Calculations on Ge2Bi2S2Te3 in R3m, rhombohedral with r²SCAN+rVV10 yield a ΔH_f of -0.17 eV/atom.
With HSE06 hybrid DFT, we obtain for BiAlRbH in P3m1, trigonal a calculated energy gap of 1.22 eV.
With PBEsol+DMFT, we obtain for Nb2CS2 in R-3m, rhombohedral (under uniaxial strain of -0.8% in the [11-20] direction) a largest long-lived d-shell local moment in the paramagnetic state of 0.026 μ_B, a maximum equal-time d-shell moment of 1.660 μ_B and a mass enhancement m*/m of 1.045.
Calculations on InAg4Au in Cmmm, orthorhombic with HLE17 yield a near-Fermi-level density of states (DOS, window half-width ≈ 0.2 eV) of 0.271 states/eV per atom.
With MACE-MPA-0 (machine-learned potential), we obtain for NbCrMo2N4 in P-3m1, trigonal (remark: without LO-TO splitting) an ω_max(Γ) of 582 1/cm.
When Sr2Bi2O2Se3 (P21/c) is measured, the volume is 24.33 Å³/atom (295 K, diffraction). Calculations on Sr2Bi2O2Se3 in C2/m with DFT (PBEsol) yield a volume per atom of 24.0 Å3/atom.
Calculations on PtTa8 in I4/mmm, tetragonal with DFT (PBEsol) yield a ΔH_f of -0.20 eV/atom.
Calculations on Zn5Sn2S7 in R3m, rhombohedral with HISS (remark: doubtful: the gap is so narrow that the bands may be inverted) yield a directionally averaged hole effective mass (harmonic mean) of 2.486 m_0.
With r²SCAN+D3(BJ), we obtain for SbSe2 in R-3m, rhombohedral a ΔH_f of -0.18 eV/atom.
With r2SCAN meta-GGA, we obtain for RhRb5SO2 in P4/mmm, tetragonal (remark: doubtful) an effective mass of electrons of 4.12 m_0.
Calculations on AgCa2LiCl6 in R3, rhombohedral (pressure: 1 GPa) with N12 yield a photon energy at which the absorption coefficient reaches 10 μm⁻¹ of 5.311 eV, an optical reflectance for 589 nm light of 8.979 %, a refractive index at a wavelength of 589 nm of 1.856, an extinction coefficient at 589 nm of 0.000, a refractive index at a wavelength of 193 nm of 2.460 and an extinction coefficient at 193 nm of 0.541.
With PBEsol+DMFT, we obtain for Ni9PdFe2 in P4/mmm, tetragonal a calculated energy gap of 0.00 eV.